DFT results

Compound & Symmetry & Method & Remark & Result & expt. \\
\hline
rock salt cobalt monoxide & No. 225 & optB88-vdW & - & spin contribution to the Co magnetic moment 2.33 μ_B & ordered moment = 3.864 μB (for Co, 100 K, neutron powder diffraction) \\
perovskite KCoF3 & Pm-3m & LAK & - & spin contribution to the Co magnetic moment 2.62 μ_B & ordered moment = 3.3 μB (perovskite, for Co) \\
CoPS3 & C2/m & r2SCANh & - & spin contribution to the Co magnetic moment 2.56 μ_B & ordered moment = 3.36 μB (for Co, at 4 K, by neutron diffraction, on a single crystal) \\
CoGa$_3$ intermetallic & No. 136 & PBEsol & - & spin contribution to the Co magnetic moment 0.00 μ_B & - \\
CoBr2 & P-3m1 & HSE06+D3 & D3 may have made this false & spin contribution to the Co magnetic moment 2.67 μ_B & ordered moment = 2.86 μB (for Co, 4.2 K) \\
Co$_2$FeGa intermetallic & No. 225 & LDA & - & spin contribution to the Co magnetic moment 1.16 μ_B; spin contribution to the Fe magnetic moment 2.63 μ_B & - \\
cubic cobalt diselenide & - & PBE0 & - & spin contribution to the Co magnetic moment 1.15 μ_B & - \\
full-Heusler Co$_2$FeGe & - & LAK & - & spin contribution to the Co magnetic moment 1.62 μ_B; spin contribution to the Fe magnetic moment 3.21 μ_B & ordered moment = 2.56 μB (for Fe, 5 K, powder neutron diffraction) \\
Al$_2$Co$_3$O$_{12}$Si$_3$ & No. 230 & r2SCAN0 & - & spin contribution to the Co magnetic moment 2.72 μ_B & - \\
Co2MnSn & Fm-3m & vdW-DF3-opt2 & - & spin contribution to the Co magnetic moment 0.99 μ_B; spin contribution to the Mn magnetic moment 3.11 μ_B & ordered moment = 0.75 μB (L2_1, for Co), ordered moment = 3.6 μB (L2_1, for Mn) \\
orthorhombic cobalt monophosphide & - & r2SCAN+D3 & - & spin contribution to the Co magnetic moment 0.30 μ_B & - \\
full-Heusler Co$_2$GaTi & - & r²SCAN & - & spin contribution to the Co magnetic moment 1.17 μ_B & - \\